First-principles data

## Cu2ZnPbSe4 [I-4], at 2 GPa
r²SCAN results
a-axis length: 5.699 Å
c-axis length: 11.42 Å
density ρ: 6.407 g/cm3
average distance from each atom to its closest neighbor: 2.427 Å
shortest center-to-vertex distance in the Se coordination polyhedron: 2.376 Å
longest center-to-vertex distance in the Se coordination polyhedron: 2.699 Å

## Cl4Fr2I2Mn [I4/mmm, tetragonal], -1% isotropic strain within the (001) plane
r²SCAN results
a-axis length: 8.046 Å
c-axis length: 9.644 Å
density ρ: 4.769 g/cm3
average distance from each atom to its closest neighbor: 2.719 Å
shortest center-to-vertex distance in the Mn coordination polyhedron: 2.280 Å
longest center-to-vertex distance in the Mn coordination polyhedron: 2.280 Å

## Cu2InO2ScTe2 [P4mm, tetragonal], external pressure of 5 GPa
r²SCAN results
a-axis length: 3.792 Å
c-axis length: 9.252 Å
density ρ: 7.165 g/cm3
average distance from each atom to its closest neighbor: 2.351 Å
shortest center-to-vertex distance in the Te coordination polyhedron: 2.579 Å
longest center-to-vertex distance in the Te coordination polyhedron: 2.619 Å

## indium vanadate-I
HSE06 results
a-axis length: 10.29 Å
b lattice parameter: 9.427 Å
c-axis length: 7.042 Å
density ρ: 4.616 g/cm3
average distance from each atom to its closest neighbor: 1.759 Å
interaxial angle β in the conventional cell: 104.7 °
lab value: a = 10.271, b = 9.403, c = 7.038 Å (powder X-ray diffraction, on the paper's own axes); InVO4 (phase not stated): density 4.61 g/cm³ (crystalline phase)